First-principles data

At the HSE06 level, USSe in Pnma (+1% uniaxial strain along [100]) shows a volume of 22.1 Å³/atom.
When unstrained FeSn2 (I4/mcm) is measured, the volume is 18.92 Å³/atom (295 K, diffraction). According to PET-OMat-S (machine-learned potential), CuAl2-type iron distannide (biaxial ε$_∥$ = -2.4%, (001) plane) has a volume of 18.5 Å³/atom.
According to PBEsol, Ta$_5$Mo in Cmmm (under an applied pressure of 4 GPa) has a volume of 16.9 Å³/atom.
At the SCAN level, PbBi2Ta2O9 in I4/mmm shows a volume of 13.4 Å³/atom.
When Zn4CsP3 (P4/mmm) is measured, the volume is 21.56 Å³/atom (200 K, diffraction). According to r2SCAN, Zn4CsP3 in R-3m has a volume of 21.4 Å³/atom.
At the SCAN+rVV10 level, Bi$_2$AsSe$_2$ in C2/m (under an applied pressure of 6 GPa) shows a volume of 24.7 Å³/atom.
According to HISS, Au$_5$Zn$_3$ in P4/mmm (under an applied pressure of 10 GPa) has a volume of 15.2 Å³/atom.
At the PET-MAD-S 1.6 (machine-learned potential) level, GeBi$_2$S$_2$Te$_2$ in Imm2 shows a volume of 30.4 Å³/atom.
At the LDA level, Heusler TiCo$_2$Al shows a volume of 11.6 Å³/atom.
Experimentally, NiO (Fm-3m) has a volume of 9.08 Å³/atom (diffraction). According to PBEsol, NiO (nickel monoxide) in R$\bar{3}$m has a volume of 8.7 Å³/atom.
At the PBEsol level, W2S3 in P21/m (+0.5% biaxial strain in the (001) plane) shows a volume of 16.1 Å³/atom.
According to PBEsol, CoRuHf$_3$Si$_4$ in Cm has a volume of 15.3 Å³/atom.
According to r2SCAN+D3(BJ), PdNb$_2$S$_6$ in C2/m (biaxial ε$_∥$ = -1.2%, (010) plane) has a volume of 18.9 Å³/atom.
According to r2SCAN, BaSr$_5$Au$_4$Zn$_4$As$_8$ in C2/m (under an applied pressure of 1 GPa) has a volume of 24.0 Å³/atom.
According to HSE06, PbSbSe2I in C2/m has a volume of 33.3 Å³/atom.
According to r2SCAN+rVV10, Hf$_4$NbS$_8$Te$_2$ in P3m1 (ε_[11$\bar{2}$0] = +1%, uniaxial) has a volume of 23.5 Å³/atom.
At the GFN1-xTB (tight binding) level, Ga$_5$Al$_3$P$_8$ in Amm2 (ε_[001] = -3%, uniaxial) shows a volume of 21.9 Å³/atom.
At the PBEsol level, HfTaGaC in P$\bar{3}$m1 shows a volume of 14.9 Å³/atom.
According to PET-OMat-S (machine-learned potential), Pt$_7$In$_3$ in C2/m (under an applied pressure of 2.5 GPa) has a volume of 16.7 Å³/atom.
At the BEEF-vdW level, Cd$_4$SnSe$_5$ in I4/mmm (ε_[110] = +1.5%, uniaxial) shows a volume of 25.3 Å³/atom.
According to MS1, BaSBr in Immm has a volume of 36.4 Å³/atom.
In experiments on CoPt3 (Pm-3m), the volume is 14.06 Å³/atom (diffraction). At the LDA level, CoPt$_3$ in Cmmm shows a volume of 13.8 Å³/atom.
At the PET-MAD-S 1.6 (machine-learned potential) level, NaZnP in P-6m2 shows a volume of 20.2 Å³/atom.
According to PBEsol, ZrPd$_6$Ga in Amm2 (biaxial ε$_∥$ = +1%, (001) plane) has a volume of 15.2 Å³/atom.